We ran CAM-B3LYP on chalcopyrite CdGeAs2 [I-42d] (on the r2SCAN+rVV10 structure) and found that its calculated minimum direct energy gap is 2.58 eV. Experiment gives CdGeAs2 (I-42d) a band gap of 0.53 eV (chalcopyrite, 298 K).

When rock-salt LaSb [Fm-3m] is calculated with DFT (PBE), the ΔHf is -1.3 eV atom⁻¹. As measured, it has a formation enthalpy of -261.1 kJ/mol (300 K, direct-reaction isoperibol calorimetry).